First-principles data

Compound & Symmetry & Theory & Remark & Result & measured \\
\hline
Zr3Ta2C5 & R-3m & phonons alone in r2SCAN, at 300 K & - & r2SCAN electron mean free path at 300 K 6.2 nm & - \\
Ni34Re3O40 & I4/mmm & r2SCAN+U & - & magnetic moment 0.04 μB per atom & - \\
BaCu2SnS4 & P3121 & AMSET without the carriers' screening of phonons (r2SCAN's bands fitted to HSE06's, with spin-orbit coupling) & - & electron mobility at 900 K (AMSET) 43 cm2/V·s; n-type PF_max at 900 K calculated with AMSET 4.5 μW/(cm K²); S (AMSET, ne = 10¹⁹ cm⁻³, T = 900 K) -255 uV/K; peak n-type ZT at 900 K with an assumed lattice thermal conductivity 0.35; AMSET electron mobility along the second-best axis at 900 K 44 cm2/V·s; 1/τ_POP (electrons, pure crystal, 900 K) 125.7 per ps & - \\
D019 Fe3Sn (21-30) & - & r2SCAN meta-GGA & - & work function φ 4.27 eV & - \\
Ti3Ru4Si & Im-3m & r2SCAN meta-GGA & - & shear modulus G 132 GPa; elastic modulus 336 GPa & - \\
Zr3TaC4 & R-3m & r2SCAN meta-GGA & - & calculated energy gap 0.00 eV & - \\
Sc2TaC2 & P-3m1 & r2SCAN, from the elastic constants & - & polycrystalline longitudinal sound velocity 6.15 km s⁻¹; polycrystalline shear wave velocity vs 3.60 km s⁻¹; ΘD (elastic) 473 K & - \\
K4GeSe4 & Pnma & r2SCAN+rVV10 & - & density ρ 3.11 g/cm³; energy relative to competing phases 7 meV atom⁻¹; energy of cohesion 3.25 eV atom⁻¹ & K4GeSe4 (cubic): density = 3.155 g/cm³ (203 K, X-ray density) \\
CuGaF6 & R-3 & Boltzmann equation in r2SCAN+U & - & wave-like tunneling fraction of the lattice thermal conductivity at 300 K from the Boltzmann transport equation with r2SCAN+U 2.53 %; mean phonon Γ/ω at 300 K (r2SCAN+U BTE) 1.65 % & - \\
CoBe2 & Cmcm & r2SCAN meta-GGA & - & shear modulus G 128 GPa; elastic modulus 313 GPa & - \\
AgCuCdSiS4 & I-4 & r2SCAN meta-GGA & - & a-axis lattice thermal conductivity at 300 K (r2SCAN, phonon BTE) 1.78 W/(m K); lattice thermal conductivity along the b axis at 300 K (BTE, r2SCAN) 1.78 W/(m K); κL along c at 300 K (r2SCAN-BTE) 1.28 W/(m K); phonon mean free path at which the normalized cumulative κL reaches 0.5 (BTE with r2SCAN, T = 300 K) 55.7 nm; isotopically pure average lattice thermal conductivity at 300 K (r2SCAN, BTE) 1.63 W/(m K); 4-phonon to total scattering rate ratio for heat-carrying modes (phonon BTE, r2SCAN, 300 K) 22.8 % & - \\
LiMnVO4 (021) & Cmcm & r2SCAN+U & - & surface energy σ 0.74 J m⁻² & - \\
Li2Fe3F8 & C2/m & HSE06 hybrid DFT & - & calculated energy gap 3.62 eV & - \\
Sb2S3 & Pnma & HSE06+D3 & - & volume per atom 23.0 Å^3/atom & volume = 24.30 Å³/atom (diffraction) \\
Nd2Sb & I4/mmm & r2SCAN+rVV10 & 4f moments left out & magnetic moment 0.24 μB per atom & - \\
Sr2CuO3Cl & P4/nmm & r2SCAN+U+rVV10 & without scattering by spins & a-axis lattice thermal conductivity κ_lat at 300 K (r2SCAN+U, phonon BTE) 5.40 W/(m K); b-axis lattice thermal conductivity κl at T = 300 K from Boltzmann transport theory at the r²SCAN+U level 5.40 W/(m K); lattice thermal conductivity along the c axis at 300 K (BTE, r2SCAN+U) 1.48 W/(m K); orientation-averaged κph at 300 K with all elements monoisotopic (Boltzmann transport, r2SCAN with a Hubbard U correction) 4.13 W/(m K); phonon thermal conductivity at 300 K in the direction of best heat conduction, from r2SCAN+U with van der Waals interactions 5.4 W/(m K) & - \\